Q: What does HSE06 hybrid DFT give for tetragonal BaAgTeF [P4/nmm]?
A: The theoretical minimum direct band gap is 2.51 eV.

Q: What does HSE06 hybrid DFT give for orthorhombic BeGeN2 [Pna21]?
A: The theoretical minimum direct band gap is 4.97 eV.
When BeGeN2 (Pmc21) is measured, the band gap is 4.9 eV (powder, diffuse reflectance).

Task: estimate the HSE06+D3 result for tetragonal LiCuGa2Te4 [I-4].
Answer: theoretical minimum direct band gap 2.06 eV, theoretical E_g^SOC 1.69 eV, ρ 5.55 g/cm³ and energy relative to competing phases 6 meV/atom

Task: estimate the HSE06 hybrid DFT result for monoclinic copper zinc silicon selenide [Pc].
Answer: theoretical minimum direct band gap 2.07 eV and theoretical E_g^SOC 1.98 eV
In experiments on it, the band gap is 2.22 eV (wurtz-kesterite, direct).